Calculated properties

Ta4Ti4SrBa3Na4O24 [Cm] / r2SCAN+rVV10 / calculated band gap: 2.58 eV
Bi2Rb3SbF12 [Pna21] / HSE06 / calculated band gap: 5.84 eV
MgNaSb [P4/nmm] / HSE06 / calculated band gap: 1.58 eV
Pb2Te7O16 [C2] / PBE0 / calculated band gap: 4.79 eV
CuPN2 [I-4m2] / HSE06 / calculated band gap: 2.26 eV
G-La2Si2O7 [P21/c] / HSE06 / calculated band gap: 6.94 eV
(Se6)(Te3Se3) [R3] / r2SCAN+rVV10 / calculated band gap: 1.26 eV
Al3GaO6 [R3] / DD-r2SCANH with spin-orbit coupling / calculated band gap: 8.65 eV; vs experiment: Al3GaO6 (alloy, R-3c): band gap = 7.88 eV (film, XPS energy-loss onset)